Calculated properties

When Bi2Ag2Au (Cmce) (pressurized to 1 GPa) is calculated with r2SCAN, the electronic density of states near the Fermi level (within about 0.2 eV) is 0.411 states/eV per atom. When Cd5S3Se2 (R3m) (+2% biaxial strain in the (0001) plane, other dimensions held) is calculated with PBEsol, the strain energy is 8.108 meV atom⁻¹ and the average in-plane normal stress (+ tensile, − compressive) is 2.396 GPa. We ran PBEsol on NbTaK2O6 (P4/mmm) (+1% biaxial strain parallel to (110), zero out-of-plane strain) and found that its mean nearest-neighbour distance is 2.169 angstrom, its shortest K–X distance (X in the first shell) is 2.820 angstrom and its distance from potassium to the furthest atom in its first coordination sphere is 2.848 angstrom. We ran GLLB-SC on SnSi5C6 (P3m1) (biaxial ε_∥ = +1.2%, (0001) plane) and found that its hole eff. mass (directional harmonic avg.) is 0.675 m_0. When PtFe (Pm-3m) (using the FeCo cell parameters) is calculated with PBE (remark: doubtful; without LO-TO splitting), the maximum zone-center phonon frequency (no LO-TO splitting) is 280 cm⁻¹. When HfSr2GeO6 (Fm-3m) (pressurized to 5 GPa) is calculated with PBEsol, the average volume per atom is 11.9 Å3/atom. When Pd (Fm-3m) is calculated with PBE, the electronic density of states near the Fermi level (within about 0.2 eV) is 2.115 states/eV per atom, the ⟨v_F⟩ is 2.982 10⁵ m/s, the modulus of rigidity (Hill average) is 48.83 GPa, the modulus of elasticity (Hill average) is 133.6 GPa, the elastic stiffness coefficient c11 is 203.9 GPa and the elastic stiffness coefficient c12 is 150.3 GPa. Experimentally, it has a shear modulus of 44 GPa (ultrasonic pulse-echo overlap), a Young's modulus of 117 GPa (cold worked), a C11 of 234.1 GPa and a C12 of 176.1 GPa (0 K, low-temperature limit). When NiPtCoFe (Pmmm) (biaxial ε_∥ = -1.6%, (001) plane) is calculated with PBE, the net magnetic moment μ is 1.38 μB/atom. Experiment gives unstrained Fe0.25Co0.25Ni0.25Pt0.25 (alloy, Fm-3m) a saturation moment per atom of 1.456 μB (50 K, isothermal magnetization curve).